Calculated properties

GGA-PBE run on Heusler MnCo2Si (Fm-3m), at 5 GPa finished: net magnetization = 1.25 μB/atom; vs experimental value: MnCo2Si (L2_1 Heusler, Fm-3m) at ambient pressure: saturation moment per atom 1.23 μB
HSE run on CoBr2, 2D sheet, uniaxial ε = +2.4% along the shortest lattice translation finished: net magnetization = 1.00 μB/atom
DFT-LDA run on LaNi4Cu (P-6m2), +1.5% [0001] uniaxial strain, lateral dimensions fixed (remark: doubtful) finished: net magnetization = 0.00 μB/atom
PBEsol+U run on YTiO3 (P63/mmc) finished: net magnetization = 0.04 μB/atom; vs experimental value: YTiO3 (orthorhombic GdFeO3-type perovskite, Pnma): saturation moment per atom 0.168 μB (single crystal, 5 K, SQUID magnetometry)